## CGe₅ in P2₁, uniaxial strain ε = +1.5% along [010]
PET-MAD-S 1.6 (machine-learned potential) results
volume: 17.3 Å³ per atom

## tetragonal chalcocite (copper(I) sulfide)
r²SCAN results
volume: 14.6 Å³ per atom
experiment: volume = 15.02 Å³/atom (diffraction)

## Ta2Ru in I4/mmm
GGA-PBEsol results
volume: 16.2 Å³ per atom

## CuHfInPd in Imm2
r²SCAN+SOC results
volume: 16.8 Å³ per atom

## rutile GeO2 in P42/mnm, +2% uniaxial strain along [110]
r²SCAN-L results
volume: 9.6 Å³ per atom
experiment: unstrained GeO2 (P42/mnm): volume = 9.23 Å³/atom (diffraction)

## YAu2Si2 in I4/mmm
HSE06 results
volume: 18.3 Å³ per atom

## Rb2HfCl2I4 in C2/m
r²SCAN+D3(BJ) results
volume: 37.1 Å³ per atom

## CuPtSrZn in R3m
GGA-PBEsol results
volume: 20.9 Å³ per atom